Computed values

PBEsol run on FrLiHgS2 in I-4m2, constrained to the FrLiHgSe2 lattice finished: hole mass (harmonic mean over directions) = 0.536 m_e, median energy of the optical transitions = 5.011 eV
HSE06+D3(BJ) run on C2H4N2S2 in P21/c (remark: doubtful) finished: hole mass (harmonic mean over directions) = 1.564 m_e
PBEsol run on delafossite CuGaO2 in R-3m, -0.75% uniaxial strain along [11-20] (remark: doubtful) finished: hole mass (harmonic mean over directions) = 1.004 m_e
r2SCAN+D3(BJ) run on C10H2F2O2S2 in C2/c finished: hole mass (harmonic mean over directions) = 4.585 m_e
LDA run on C14H14I2N2OZn in P-1 (remark: doubtful) finished: hole mass (harmonic mean over directions) = 2.478 m_e
r2SCAN run on CaO2 in Pa-3 finished: hole mass (harmonic mean over directions) = 1.968 m_e
HSE06 run on Sn3Si3N8 in C2, uniaxial strain ∥ [001]: +1% (remark: doubtful) finished: hole mass (harmonic mean over directions) = 1.493 m_e
r2SCAN+rVV10 run on In2O3 in Cmc2_1 (remark: doubtful) finished: hole mass (harmonic mean over directions) = 1.919 m_e
r2SCAN+rVV10 run on CaZn7O8 in P3m1 finished: hole mass (harmonic mean over directions) = 0.709 m_e
TASK run on SrGaBO4 in Pnma finished: hole mass (harmonic mean over directions) = 1.969 m_e
LDA run on SrCaPb in Pnma, strained +1.2% in shear between [010] and [001] (remark: doubtful: the gap is so narrow that the bands may be inverted) finished: hole mass (harmonic mean over directions) = 0.206 m_e
PBEsol run on Bi2O2Se in I4/mmm, strained +2.25% in shear between [001] and [100] (remark: doubtful) finished: hole mass (harmonic mean over directions) = 0.470 m_e [experiment: unstrained Bi2O2Se (I4/mmm): hole mass = 2.41 m_e (single crystal, longitudinal, ARPES)]
r2SCAN run on CaLa2SnO6 in R-3 finished: hole mass (harmonic mean over directions) = 1.325 m_e
PBEsol run on Li2CdGeSe3Te in Cm (remark: doubtful) finished: hole mass (harmonic mean over directions) = 0.749 m_e
PBEsol run on BaSrLaBiO6 in Cm (remark: doubtful) finished: hole mass (harmonic mean over directions) = 1.615 m_e
AK13 run on Ca4Sb2S in I4/mmm finished: hole mass (harmonic mean over directions) = 0.513 m_e
vdW-DF-cx run on CH3Cl3Sn in Pnma, external pressure of 2 GPa (remark: doubtful) finished: hole mass (harmonic mean over directions) = 1.317 m_e
r2SCAN run on Pb3CdSeTe3 in Cm, biaxially strained by +1% in the (001) plane finished: hole mass (harmonic mean over directions) = 0.287 m_e, energy relative to the unstrained cell = 1.513 meV/atom, mean in-plane stress, positive in tension = 0.783 GPa
PBEsol run on Pb3Cd2S3Te2 in R3m, uniaxial strain ∥ [1-100]: +3% finished: hole mass (harmonic mean over directions) = 0.443 m_e, energy relative to the unstrained cell = 3.296 meV/atom, uniaxial stress, positive in tension = 1.372 GPa
MS-B86bl run on B2 BaSe finished: hole mass (harmonic mean over directions) = 0.403 m_e
PBEsol run on CaF2 in Fm-3m, uniaxial strain ∥ [111]: -1% finished: hole mass (harmonic mean over directions) = 1.968 m_e, energy relative to the unstrained cell = 0.373 meV/atom, uniaxial stress, positive in tension = -0.898 GPa
HSE06 run on ZnSb2O6 in C2/m, external pressure of 5 GPa (remark: doubtful) finished: hole mass (harmonic mean over directions) = 1.390 m_e
LDA run on C4MnNS5 in C2/c, external pressure of 4 GPa finished: hole mass (harmonic mean over directions) = 0.955 m_e
PBEsol run on CuFeBr2I2 in P1 finished: hole mass (harmonic mean over directions) = 1.194 m_e, largest spin moment on one atom = 3.468 μB